Computed values

DFT (PBEsol) run on monoclinic ordered Cs0.75Rb0.25SnSb [No. 8] finished: formation enthalpy = -0.35 eV atom⁻¹
SevenNet-0 (machine-learned potential) run on CrFeIr6 [Pmma], 2 + 2 superlattice (remark: not the ground state) finished: K0 = 316 GPa
HSE06 hybrid DFT run on orthorhombic Sr2LiAgIn4Sn2 [No. 38], 1 + 1 superlattice finished: formation enthalpy = -0.42 eV atom⁻¹
r2SCAN meta-GGA run on hexagonal ZrTe [No. 187] finished: cell parameter a = 3.807 Å, lattice parameter c = 3.869 Å, crystal density = 7.485 g cm⁻³, ⟨dNN⟩ = 2.928 Å, mean bond length at the Zr site for 6-fold coordination = 2.928 Å [experimental value: a = 3.764, c = 3.86 Å (295 K, powder X-ray diffraction)]
r2SCAN meta-GGA run on orthorhombic TiB [No. 62] finished: cell volume per atom = 10.6 A^3/atom [experimental value: volume = 10.67 Å³/atom (diffraction)]
MS-B86bl run on rhombohedral Hg4SrBiAs [No. 166], 2 + 2 superlattice finished: N(E) within ~0.4 eV of EF = 0.329 states/eV per atom
DFT (PBEsol) run on tetragonal Nb2CoIrSi2 [No. 115], 1 + 1 superlattice finished: Debye temperature from elastic constants = 448.4 K
r2SCAN meta-GGA run on InBiTe2 [R-3m] finished: cell parameter a = 4.550 Å, lattice parameter c = 22.58 Å, crystal density = 7.126 g cm⁻³, ⟨dNN⟩ = 3.209 Å, mean bond length at the Te site for 6-fold coordination = 3.232 Å
DFT-LDA run on trigonal Na2TiAlTe4 [No. 164], 2 + 2 superlattice finished: N(E) within ~0.4 eV of EF = 0.434 states/eV per atom, spin polarisation in the vicinity of the Fermi level = 42.17 %, largest local spin magnetic moment μ_spin = 0.694 μB
WC run on MnSnNi6 [P4/mmm], 2 + 2 superlattice (remark: doubtful: it includes the strain energy of another functional's geometry) finished: formation enthalpy = -0.12 eV atom⁻¹
HSE06+D3 run on Mg2Ga2S5, freestanding sheet, two layers, parallel, S over Ga finished: valence band maximum below the vacuum level = 6.10 eV
WC run on tetragonal BaCa2Mg [No. 99] finished: formation enthalpy = -0.04 eV atom⁻¹
r2SCAN meta-GGA run on W4Ni [I4/m] (remark: doubtful: it includes the strain energy of another functional's geometry) finished: formation enthalpy = 0.24 eV atom⁻¹
DD-RSH-CAM run on triclinic YLuNb2O8 [No. 2], 2 + 2 superlattice finished: calculated energy gap = 6.38 eV
HSE06 hybrid DFT run on tetragonal LiPdCu6 [No. 123], 1 + 1 superlattice finished: calculated energy gap = 0.00 eV
PET-MAD-S 1.6 (machine-learned potential) run on tetragonal CaLiGa3 [No. 119] finished: cell volume per atom = 19.4 A^3/atom
r2SCAN meta-GGA run on orthorhombic Mo2B3 [No. 63] finished: crystal density = 7.968 g cm⁻³, ⟨dNN⟩ = 2.006 Å, cell parameter a = 3.196 Å, unit-cell edge length b = 19.09 Å, lattice parameter c = 3.066 Å, mean bond length at the Mo site for 7-fold coordination = 2.348 Å
SevenNet-l3i5 (machine-learned potential) run on tetragonal CeSeCl [No. 129] finished: formation enthalpy = -1.98 eV atom⁻¹
r2SCAN meta-GGA run on orthorhombic ordered Rb0.5K0.5CuC2 [No. 47], 2 + 2 superlattice finished: formation enthalpy = 0.17 eV atom⁻¹
MACE-MPA-0 (machine-learned potential) run on monoclinic ordered Ba0.5Sr0.5MgO4 [No. 5], 1 + 1 superlattice finished: K0 = 85 GPa
PET-MAD-S 1.6 (machine-learned potential) run on monoclinic In4HgSeTeS [No. 10], 1 + 1 superlattice finished: cell volume per atom = 26.0 A^3/atom
DFT (PBEsol) run on orthorhombic TiCoCu [No. 63] finished: N(E) within ~0.4 eV of EF = 0.499 states/eV per atom
DFT (PBEsol) run on TiRhCu2Ni2 [Imm2], 1 + 1 superlattice finished: Debye temperature from elastic constants = 461.2 K
HSE06 hybrid DFT run on CsSbS2 [R3m] finished: cell volume per atom = 29.2 A^3/atom [experimental value: CsSbS2 (P21/c): volume = 32.64 Å³/atom (diffraction)]